Computed values

Compound	Symmetry	Case	Functional	Remark	Result	expt.
TiZr$_2$N$_3$	P$\bar{3}$m1, trigonal	-	DFT-LDA	-	density 7.002 g/cm³; mean distance to the nearest neighbour 2.192 Å; lattice constant a 3.127 Å; lattice constant c 7.626 Å; mean distance from the Ti site to its 6 nearest neighbours 2.143 Å	-
TiOsTe	F-43m	-	DFT (PBEsol)	-	shear modulus (Hill average) 65.54 GPa; Young's modulus (Hill average) 174.9 GPa; elastic constant C11 259.9 GPa; elastic constant C12 134.1 GPa; elastic constant C44 67.38 GPa	-
Rb2PbO3	Cmc21	-1% biaxial strain in the (001) plane	revPBE+D3(BJ)	-	calculated band gap 1.45 eV	-
omega-phase Ti	-	-	r2SCAN meta-GGA	-	bulk modulus 121 GPa	bulk modulus = 107 GPa (equation of state from high pressure-temperature diffraction)
zinc-blende HgSe	F-43m	-2.4% biaxial strain in the (111) plane	Stillinger-Weber (force field)	-	lowest optical phonon at the zone centre (negative if imaginary) 220.1 cm⁻¹	-
Co$_4$N	P$\bar{4}$3m, cubic	-	MACE-MPA-0 (machine-learned potential)	-	formation energy 0.29 eV per atom	-
NiCdZnO$_3$	Imm2, orthorhombic	-	MACE-MPA-0 (machine-learned potential)	-	volume 13.7 Å³ per atom	-
Ge3Sn	P-6m2	-	MACE-MPA-0 (machine-learned potential)	-	elastic constant C44 24.48 GPa	-
PdAgCuIn	P3m1, trigonal	-	PET-OMAD-S (machine-learned potential)	-	formation energy 0.00 eV per atom	-
cubic SrSnO3	Pm-3m	-	LAK	-	calculated band gap 2.41 eV	SrSnO3 (Pnma): band gap = 3.9 eV (powder, 295 K, UV-Vis-NIR reflectance)
GeC$_7$	P$\bar{4}$3m, cubic	-	PET-OMAD-S (machine-learned potential)	-	volume 7.1 Å³ per atom	-
MgTe	F-43m	-	r²SCANh	-	calculated smallest direct gap 3.624 eV	band gap = 3.5 eV (quoted in the Experimental column of Table 1)
NbMoN2	P-3m1	-	DFT (PBE)	-	lattice constant a 2.898 Å; lattice constant c 5.761 Å; density 8.597 g/cm³; mean distance to the nearest neighbour 2.198 Å; shortest distance from Mo to its first shell of neighbours 2.189 Å; longest distance from Mo to its first shell of neighbours 2.189 Å	-
MgPtAgGa	F$\bar{4}$3m, cubic	under 8 GPa	PET-OMAD-S (machine-learned potential)	-	volume 15.0 Å³ per atom	-
Pd$_2$NiB$_3$	Cmcm, orthorhombic	[010] axis strained uniaxially by +1%	DFT (PBE)	-	density of states within about 0.4 eV of the Fermi level 0.317 states/eV per atom	-
SnPbO$_2$	P4mm, tetragonal	under biaxial strain of -1.5% in the (001) plane	PBE+D3(BJ)	-	lowest optical phonon at the zone centre (negative if imaginary) 99.03 cm⁻¹	-
Ba$_2$SnTiO$_6$	Fm$\bar{3}$m, cubic	-	DFT (PBE)	-	energy relative to the Pmm2 structure -4.10 meV/atom	-
Hf$_5$CN$_4$	R$\bar{3}$m, rhombohedral	under biaxial strain of +1.5% in the (0001) plane	DFT (PBEsol)	-	density of states within about 0.2 eV of the Fermi level 0.294 states/eV per atom	-
Ca$_2$O	R$\bar{3}$m, rhombohedral	-	PBE+D3(BJ)	-	lowest optical phonon at the zone centre (negative if imaginary) 119.8 cm⁻¹	-
MgZnO2	C2/m	-2.4% uniaxial strain along [100]	DFT-LDA	doubtful	hole mass (harmonic mean over directions) 0.932 m_e	-
SbGaSeTe$_2$	R3m, rhombohedral	-	PBE+D3(BJ)	-	volume 27.0 Å³ per atom	-
LiMg$_6$GaO$_8$	P4/mmm, tetragonal	-	MS2	-	mean electron effective mass 0.42 electron masses	-
Ga$_4$I$_7$	R$\bar{3}$m, rhombohedral	keeping the Ga$_4$Br$_7$ lattice	HSE06@PBE	-	calculated band gap 1.50 eV	-
ZrNbCN	P4/mmm, tetragonal	-	r2SCAN meta-GGA	-	density of states within about 0.2 eV of the Fermi level 0.348 states/eV per atom; mean Fermi velocity 8.135 10⁵ m/s	-
ideal beta-cristobalite GeO$_2$	-	-	GW (G0W0 from LDA)	-	calculated band gap 6.27 eV	GeO2 (rutile, P42/mnm): band gap = 4.6 eV (single crystal, spectroscopic ellipsometry)
NbW$_3$Se$_8$	P$\bar{6}$m2, hexagonal	-	DFT-LDA	-	volume 19.8 Å³ per atom	-
MnHfO$_2$Br$_2$	Pmm2, orthorhombic	[010] axis strained uniaxially by +3.6%	vdW-DF-C09	-	largest spin moment on one atom 4.484 μB	-
NbW2SiGe5	Cm	-	PET-MAD-S 1.6 (machine-learned potential)	without LO-TO splitting	highest zone-center phonon frequency 311 cm⁻¹	-
ThCo$_2$Ge$_2$	P4/nmm, tetragonal	ferromagnetic (100) sheets with alternating magnetization	r2SCAN meta-GGA	doubtful	net magnetic moment 0.00 μB per atom	-
ordered SiS$_{0.25}$Se$_{1.75}$	C2, monoclinic	-	SevenNet-l3i5 (machine-learned potential)	-	lowest optical phonon at the zone centre (negative if imaginary) 40.08 cm⁻¹	-
Ga2Al4As3Sb3	Cm	-	DFT (PBEsol)	-	mean electron effective mass 0.07 electron masses	-
VSeTe	-	sheet	DFT-LDA	-	net magnetic moment 0.26 μB per atom	-